Compound	Space group	Case	Functional	Volume [Å3/atom]	experiment
Cu3O4	Pm-3n	-	r2SCAN	10.3	-
BCu3I6	P1	-	HSE06+D3	28.2	-
LaNi2B3	C2/m	no spin	r2SCAN	12.2	-
Ge4La3Pt4	Immm	-	r2SCAN	20.4	-
Cr3Fe9O16	C2/m	-	r²SCAN+U	10.8	-
V5Si3O	P63/mcm	-	PBE	12.0	-
Mn2TaAs2F3	Cm	-	r²SCAN+rVV10	16.3	-
As2CdLiY	P3m1	-	HSE06	22.1	-
CoReO4	Cmmm	-	r²SCAN+U	10.8	-
H6MgNi2Sc	Amm2	-	r2SCAN	7.8	-
Mn5Ni5H	C2/m	-	r2SCAN	11.5	-
CaAgBi	P63mc	-	r2SCAN	26.6	-
Cr2ITe2	Pnma	-	r²SCAN+rVV10	27.3	-
GeHgS4Tl2	I-42m	-	HSE06+D3	23.8	-
Be3NbNi2	P6/mmm	-	r2SCAN	10.5	-
Ag3O13Sb4	R3m	-	r2SCAN	13.7	-
Ni3TeO6	Cc	-	r²SCAN+U	11.1	Ni3TeO6 (R3): volume 10.34 Å³/atom (diffraction)
MnNb2O9Sr3	P-3m1	-	r²SCAN+U	13.3	-
KYTe2	R-3m	-	r2SCAN	35.7	-
AcO3Sc	Pnma	-	r2SCAN	13.9	-
Rb3HgF5	P4/mmm	-	r2SCAN	21.8	-
Ag2AsKSe4	I-42m	-	r²SCAN+rVV10	26.3	-
tetragonal Mn2RhSn	-	-	r2SCAN	15.7	-
AgRbS	P63/mmc	-	r²SCAN+rVV10	26.3	-
3R-NbS2	R3m	-	r²SCAN+D4	20.0	-
Ca5Mn2AgBi5	C2	-	r²SCAN+rVV10	29.6	-
Ba3VN3	P63/m	-	r2SCAN	24.6	-
Rb2TlAlH6	Fm-3m	-	r2SCAN	15.9	-
LiZn2AlS4	Pmn21	-	r2SCAN	19.6	-
UO2	Fm-3m	-	r2SCAN	13.6	volume 13.63 Å³/atom (diffraction)
Cu2KNaPt5	R-3m	-	r2SCAN	17.4	-
BiCePd2Sb	P4/nmm	-	r2SCAN	23.8	-